Calculated properties

- Ru5Si3 in Cmmm: PBEsol magnetic moment 0.1 μ_B/atom
- AuRh7 in Fm-3m, uniaxial strain ε = -2.4% along [110]: LDA D(E) averaged from about 0.2 eV below to about 0.2 eV above EF 1.657 states/eV per atom
- ordered PtGeS0.5Se1.5 in I4/mmm, under an applied pressure of 4 GPa: PBEsol D(E) averaged from about 0.2 eV below to about 0.2 eV above EF 0.395 states/eV per atom
- VPt2S2Se4 in P3m1, antiferromagnetic order between adjacent (0001) planes: r²SCAN+D3(BJ) magnetic moment 0.0 μ_B/atom
- MgPd5 in R32: r2SCAN atomic volume 15 Å^3/atom
- WB4 in Immm, +2.25% shear deformation between [100] and [010]: PBEsol theoretical band-gap energy 0.0 eV
- Sr3SnHf2O9 in P4/mmm, under an applied pressure of 1.5 GPa: LDA effective mass of electrons 0.42 m0
- BaCuNiF6 in C2: PBEsol magnetic moment 0.3 μ_B/atom
- MoPO5 in C2/c, under an applied pressure of 8 GPa: MACE-MPA-0 (machine-learned potential) atomic volume 12 Å^3/atom; vs experimental value: MoPO5 (Cc) at ambient pressure: volume 12.23 Å³/atom (300 K, diffraction)
- PbIn2SnO6 in R-3, at 1.5 GPa: LDA (remark: doubtful) directionally averaged hole effective mass (harmonic mean) 1.621 m0
- Ta6W in R-3: PBEsol atomic volume 17 Å^3/atom
- PtCuGaIn in F-43m: vdW-DF2 D(E) averaged from about 0.2 eV below to about 0.2 eV above EF 0.255 states/eV per atom, average Fermi velocity 10.13 10⁵ m/s
- BaCrF6 in R-3m, antiferromagnetic order between adjacent (10-10) planes: LDA magnetic moment 0.0 μ_B/atom
- SrLaFeSnO6 in Pc: PBEsol (remark: not the ground state) theoretical band-gap energy 0.4 eV
- CsScH2P2O8 in P21/c: HSEsol+SOC theoretical direct gap Eg,dir 7.091 eV
- Ru3Co in Imm2: HSE06 D(E) averaged from about 0.2 eV below to about 0.2 eV above EF 0.612 states/eV per atom, electron spin polarization in an energy window around EF -8.00 %, largest local spin magnetic moment μ_spin 2.112 Bohr magnetons